Simulation summary

When intermetallic Ba<sub>2</sub>GaAl [R3m] ((0001)-plane biaxial strain: +1.5%) is calculated with LDA (remark: doubtful), the average Fermi velocity is 2.318 10⁵ m/s. We ran rev-vdW-DF2 on h-BN [P63/mmc] (at 4 GPa) and found that its calculated minimum direct band gap is 4.351 eV. Measurements on BN (hexagonal (layered), P63/mmc) find a smallest direct gap of 6.42 eV (film, 300 K, photocurrent excitation spectroscopy). When Mo<sub>7</sub>Ge (molybdenum germanide) [Pm-3] is calculated with PBEsol, the E<sub>form</sub> is 0.0 eV atom⁻¹. When ScGe2SbSe5 [Cm] is calculated with HSE06, the volume per atom is 26 Å³ per atom.